Computed values

* orthorhombic BF4In (Pnma, No. 62): r2SCAN meta-GGA average volume per atom 15.4 Å³ per atom [experimental value: volume = 16.09 Å³/atom (diffraction)]